Computed values

Crystal; Space group; Case; experiment; Theory; Remark; Result
hafnium vanadium tin sulfide (HfVSn2S8); P3m1, trigonal; -; -; rev-vdW-DF2; -; net magnetic moment μ 0.08 μ_B/atom
intermetallic Cd2LuPt; Cmcm, orthorhombic; -; -; HSE06; doubtful: it includes the strain energy of another functional's geometry; enthalpy of formation -0.71 eV/atom
L1₂-ordered Pt3Ag; -; uniaxial strain ε = +2.25% along [111]; -; SCAN; -; calculated bandgap energy 0.00 eV
P4Te3; R-3m, rhombohedral; -; -; PBEsol; "doubtful: it relaxed to a cell whose proportions differ from the given one's by over 8%; without LO-TO splitting"; top zone-centre optical mode 313 cm-1
As2Te5; C2/m, monoclinic; under biaxial strain of +1% in the (100) plane; -; SOGGA; -; electronic density of states near the Fermi level (within about 0.2 eV) 0.130 states/eV per atom
magnesium ruthenium cobalt carbide (MgRuCo2C); P4/mmm, tetragonal; -; -; r²SCAN; -; "polycrystalline longitudinal sound velocity 5.541 km s⁻¹; transverse acoustic velocity v_T in polycrystalline form 2.938 km s⁻¹; elastic Debye temperature θ_D 432.0 K"
intermetallic CuCo5; Cmmm, orthorhombic; under biaxial strain of +2.25% in the (100) plane; -; r²SCAN; -; "cell parameter a 3.512 Å; length of lattice vector b 10.28 Å; unit cell dimension c 3.698 Å; theoretical density 8.907 g/cm³; mean NN distance 2.438 Å; smallest first-neighbour distance of cobalt 2.400 Å"
Ba2ZrS2Te2; I4/mmm, tetragonal; -; -; SevenNet-0 (machine-learned potential); -; enthalpy of formation -1.75 eV/atom
intermetallic TiNb11; Immm, orthorhombic; P = 2 GPa; -; PBEsol; -; mean atomic volume 17.2 Å³ per atom
intermetallic CoPt2Al5; I4/mmm, tetragonal; -; -; MACE-MPA-0 (machine-learned potential); -; mean atomic volume 14.3 Å³ per atom
gold bismuth oxide (AuBiO2); P21/m, monoclinic; -; -; HSE06+D3(BJ); -; calculated bandgap energy 1.79 eV
Nb8Fe; Fmmm; at 2 GPa; -; r2SCAN+rVV10; -; mean atomic volume 16.8 Å³ per atom
BaCa3Ge4O12; Pm, monoclinic; -; -; B1WC; -; calculated min. direct gap 2.870 eV
AuNi2IO6; R3, rhombohedral; constrained to the AgNi2IO6 lattice; -; PBEsol; -; "mean NN distance 1.974 Å; Au-site bond length averaged over the 6 nearest neighbours 2.364 Å"
WSnS2Se2; R3m, rhombohedral; -; -; LDA; doubtful: it includes the strain energy of another functional's geometry; enthalpy of formation -0.36 eV/atom
barium nickel platinum selenide (Ba2NiPtSe6); P-3m1, trigonal; -; -; PBEsol+DMFT; -; "largest screened d-shell local moment in the paramagnetic phase 0.119 μ_B; instantaneous d-shell moment (maximum over sites) 1.089 μ_B; quasiparticle mass enhancement factor m*/m_b 1.085"
yttrium cobalt aluminum silicide (Y3CoAl3Si2); P-62m, hexagonal; -; -; N12; -; electronic density of states near the Fermi level (within about 0.2 eV) 0.284 states/eV per atom
CdGeGa2O5; P3m1, trigonal; -; -; r2SCAN+rVV10; doubtful; harmonic average of the effective mass of holes over crystal directions 1.481 mₑ
gold tin antimonide (AuSnSb); P4/nmm, tetragonal; -; -; LDA; doubtful: it includes the strain energy of another functional's geometry; energy per atom referenced to the F-43m atomic arrangement 6.612 meV/atom
tetrataenite (FeNi); -; +2.4% strain along [001], no Poisson relaxation; unstrained Fe0.5Ni0.5 (alloy, Fm-3m): saturation moment per atom 1.56 μB (single crystal, 300 K, disordered, volume magnetization); PBEsol; -; net magnetic moment μ 1.60 μ_B/atom
intermetallic TaMo6; Fmmm, orthorhombic; -; -; PBEsol; doubtful; total energy with respect to the I4/mmm structure 32.10 meV/atom
Zn2Al2S2Se3; P-3m1; -; -; LDA; -; calculated min. direct gap 0.881 eV
AmS2; P21/m; -; -; MS1; not the ground state; enthalpy of formation -1.41 eV/atom
lead mercury sulfide (Pb3Hg2S5); I4/mmm, tetragonal; -; -; HISS+SOC; -; "calculated min. direct gap 0.812 eV; harmonic average of the effective mass of holes over crystal directions 0.331 mₑ"
tungsten manganese germanide (WMn2Ge); P4/mmm, tetragonal; under biaxial strain of +1.5% in the (001) plane; -; SevenNet-0 (machine-learned potential); doubtful: it relaxed to a cell whose proportions differ from the given one's by over 8%; mean atomic volume 13.5 Å³ per atom
Hf2CrIr2CuGa2; P-4m2, tetragonal; -; -; LDA; -; "electronic density of states near the Fermi level (within about 0.2 eV) 0.536 states/eV per atom; near-E_F spin polarization -46.60 %; maximum spin magnetic moment on a single atom 1.409 μ_B"
α-Zr; P63/mmc, hexagonal; -; volume 23.28 Å³/atom (diffraction); r²SCAN; -; mean atomic volume 23.5 Å³ per atom
AlGeTaO6; P42nm; +3% uniaxial strain along [001]; -; r²SCAN; -; "harmonic average of the effective mass of holes over crystal directions 1.574 mₑ; energy difference ΔE with respect to the unstrained lattice 11.29 meV/atom; σ (uniaxial, tension positive) 12.10 GPa"
CsCl-type PdAl; -; under biaxial strain of -0.8% in the (001) plane; -; LDA; -; "electronic density of states near the Fermi level (within about 0.2 eV) 0.311 states/eV per atom; average Fermi velocity 10.51 10⁵ m/s"
rubidium cobalt sulfide (RbCoS2); R-3m, rhombohedral; -; -; PBEsol; -; "theoretical density 4.649 g/cm³; mean NN distance 2.506 Å; cell parameter a 3.510 Å; unit cell dimension c 20.94 Å; Co-site bond length averaged over the 6 nearest neighbours 2.284 Å"
francium yttrium lutetium sulfide (Fr3YLu2S6); C2/m, monoclinic; P = 1 GPa; -; PBEsol; -; harmonic average of the effective mass of holes over crystal directions 0.522 mₑ
Na2ZrSO6; R-3, rhombohedral; -; -; RPA@r2SCAN; doubtful: it includes the strain energy of another functional's geometry; enthalpy of formation -2.02 eV/atom